DFT results

crystal  space group  system  theory  remark  result  lab value
rhombohedral In₂GaAlSe₆  R3  +2% uniaxial strain parallel to [0001]  PBE  -  mean transverse strain -0.453 %  -
tetragonal RuCoSn₈  I4̄c2  -  SevenNet-0 (machine-learned potential)  -  lowest optical phonon at the zone centre (negative if imaginary) 21.16 cm⁻¹  -
CdZnSe2  P3m1  +1.5% uniaxial strain along [0001]  Stillinger-Weber (force field)  -  energy relative to the unstrained cell 1.412 meV/atom; uniaxial stress, positive in tension 1.225 GPa  -
monoclinic ZnCdV₂O₇  C2/m  C2 ordering, 67% unlike pairs  WC  doubtful: it includes the strain energy of another functional's geometry  formation energy -1.97 eV per atom  -
Td-WTe₂  -  -  PBE+D3(BJ)  -  volume 24.8 Å³ per atom  -
rhombohedral AlGaSe₂Te  R3m  -  PBE+D3(BJ)  -  density of states at the Fermi level 0.266 states/eV per atom  -
tetragonal HgSnSTe  P4/mmm  -  MACE-MPA-0 (machine-learned potential)  -  formation energy -0.19 eV per atom  -
monoclinic CaSeS  Cc  -  MACE-MPA-0 (machine-learned potential)  -  bulk modulus 26 GPa  -
rhombohedral ZnIn₂P₂I₂  R3m  -  MACE-MPA-0 (machine-learned potential)  doubtful: it includes the strain energy of another functional's geometry  formation energy -0.18 eV per atom  -
SnMgO₂  -  2D slab  PBE0@PBE  -  calculated smallest direct gap 3.823 eV  -
cubic perovskite LaScO3  Pm-3m  -  PBEsol  -  volume 13.1 Å³ per atom  LaScO3 (Pnma): volume = 13.31 Å³/atom (diffraction)
trigonal Ge₂InGaTe₅  P3m1  under 3 GPa  r2SCAN+rVV10  -  density of states at the Fermi level 0.303 states/eV per atom  -
trigonal AuAg₃In₄  P3m1  -  RPBE+D3  -  density of states within about 0.2 eV of the Fermi level 0.322 states/eV per atom  -
hexagonal AuCu₄In₃  P6̄m2  -  optB88-vdW  doubtful: it includes the strain energy of another functional's geometry  formation energy 0.20 eV per atom  -
orthorhombic YNiGa₄  Cmcm  -  PBE  -  formation energy -0.54 eV per atom  -
orthorhombic Co₂PtPd  Pmmm  -  PBE  -  net magnetic moment 1.10 μB per atom  -